First-principles data

PBEsol run on HfCo₈ [I4/mmm], opposite spins on successive (001) layers finished: mean atomic volume = 10.9 Å³/atom
PET-MAD-S 1.6 (machine-learned potential) run on In₂Ga₃AlAs₆ [C222] finished: mean atomic volume = 24.6 Å³/atom
HSE06 run on BaCu₂O₂ [I4₁/amd], -1.5% (110) biaxial strain finished: mean atomic volume = 16.5 Å³/atom [observed: unstrained BaCu2O2 (I41/amd): volume = 16.48 Å³/atom (diffraction)]
r2SCAN run on Hf₅TiRh₈In₂ [P2/m] finished: mean atomic volume = 16.8 Å³/atom
HSE12s run on V₂Ni [I4/mmm] finished: mean atomic volume = 12.2 Å³/atom
rVV10 run on C₇H₅NO₅ [P1̄], -1.6% (100) biaxial strain finished: mean atomic volume = 9.6 Å³/atom [observed: unstrained C7H5NO5 (P-1): volume = 9.91 Å³/atom (120 K, diffraction)]
SevenNet-0 (machine-learned potential) run on La₂SbSe [R3̄m] finished: mean atomic volume = 31.8 Å³/atom
MACE-MPA-0 (machine-learned potential) run on Lu₈AsPS₄ [Amm2] finished: mean atomic volume = 21.7 Å³/atom
r2SCAN run on Hf₃Mn₃Ru₄Ir₂ [P4/mmm] finished: mean atomic volume = 15.4 Å³/atom
PBEsol run on TiCo2IrSi5 [P3m1] finished: mean atomic volume = 13.9 Å³/atom
Tersoff (force field) run on SiGe₇ [P4̄m2], -1.5% uniaxial deformation along [001] finished: mean atomic volume = 22.1 Å³/atom
r2SCAN run on TiAgGa [P6₃/mmc], +1.5% (0001) biaxial strain finished: mean atomic volume = 16.6 Å³/atom
BEEF-vdW run on chromium(II) sulfide [P6₃/mmc], +2.4% (0001) biaxial strain finished: mean atomic volume = 15.4 Å³/atom [observed: unstrained CrS (P63/mmc): volume = 14.81 Å³/atom (diffraction)]
r2SCAN+SOC run on Ca₅In [C2/m] finished: mean atomic volume = 37.5 Å³/atom
TM run on Cd₅S₄Se [I4/m] finished: mean atomic volume = 20.5 Å³/atom
rev-vdW-DF2 run on TaSn₃S₂Se₆ [P3m1] finished: mean atomic volume = 24.5 Å³/atom